Computed values

Within MS1, trigonal Ta2CN (space group P3m1) is found to have a volume of 13 Å³ per atom.
Within PET-MAD-S 1.6+D3(BJ) (machine-learned potential), orthorhombic CsHg2InSe4 (space group I222) is found to have a volume of 33 Å³ per atom.
trigonal CoNiCuGa2 (space group P3m1) was studied in r²SCAN, where its volume equals 13 Å³ per atom.
tetragonal SrAu2CuSn (space group I-4m2) was studied in PBEsol, where its volume equals 22 Å³ per atom.
orthorhombic Ag2CdGeS2Se2 (space group Fmm2) was studied in r²SCAN, where its volume equals 25 Å³ per atom.
tetragonal RbNaS (space group P4/nmm) was studied in vdW-DF3-opt2, where its volume equals 27 Å³ per atom. Experimentally, it has a volume of 27.78 Å³/atom (diffraction).
tetragonal Pd4Ni (space group I4/mmm) was studied in MACE-MPA-0 (machine-learned potential), where its volume equals 15 Å³ per atom.
AuSe (space group C2/m) was studied in r2SCAN+rVV10, where its volume equals 23 Å³ per atom. Experiment gives AuSe (C2/m) a volume of 23.02 Å³/atom (diffraction).
monoclinic Cu2InGaO4 (space group C2/m) was studied in r²SCAN, where its volume equals 12 Å³ per atom.
In3AlSb2Te6 (space group C2/m) was studied in LDA, where its volume equals 29 Å³ per atom.
Within LDA, tetragonal ordered AlP0.4As0.6 (space group I-4m2) (+2% biaxial strain in the (110) plane) is found to have a volume of 22 Å³ per atom.
cubic Ti3W5 (space group Im-3m) was studied in optB86b-vdW, where its volume equals 16 Å³ per atom.
monoclinic Hf2Zr2SeS4Te3 (space group Pm) was studied in HSE06+D3(BJ), where its volume equals 24 Å³ per atom.
Al6P5As (space group P-4m2) (+0.8% uniaxial strain along [001]) was studied in PBEsol, where its volume equals 21 Å³ per atom.
Within r²SCAN, tetragonal HfZr3Mo4N4 (space group I4mm) is found to have a volume of 13 Å³ per atom.
SiSn (space group P-6m2) (+1.6% biaxial strain in the (0001) plane) was studied in r²SCAN, where its volume equals 28 Å³ per atom.
Within r2SCAN+rVV10, tetragonal Ti2CrH2 (space group I4/mmm) is found to have a volume of 10 Å³ per atom.
tetragonal TaZn2Sb (space group I-4m2) was studied in rSCAN, where its volume equals 17 Å³ per atom.
hexagonal Hf5ZrO6 (space group P-6) was studied in HSE06, where its volume equals 12 Å³ per atom.
Within optB88-vdW, L12 VPd3 (+1.6% biaxial strain in the (111) plane) (remark: not the ground state) is found to have a volume of 15 Å³ per atom. As measured, unstrained VPd3 (I4/mmm) has a volume of 14.34 Å³/atom (diffraction).
Within r²SCAN, K3RbSn2As4 (space group Cm) is found to have a volume of 35 Å³ per atom.
In3Ga2As5 (space group R3m) was studied in SevenNet-l3i5 (machine-learned potential), where its volume equals 27 Å³ per atom.
4H-carborundum (-3.6% biaxial strain in the (0001) plane) was studied in PBEsol+D3(BJ), where its volume equals 10 Å³ per atom. In the lab, unstrained SiC (R3m) shows a volume of 10.36 Å³/atom (diffraction).
2H-ScCuO2 (space group P63/mmc) (-2% uniaxial strain along [0001]) was studied in PET-OMat-S+D3(BJ) (machine-learned potential), where its volume equals 13 Å³ per atom. In the lab, unstrained ScCuO2 (P63/mmc) shows a volume of 12.79 Å³/atom (250 K, diffraction).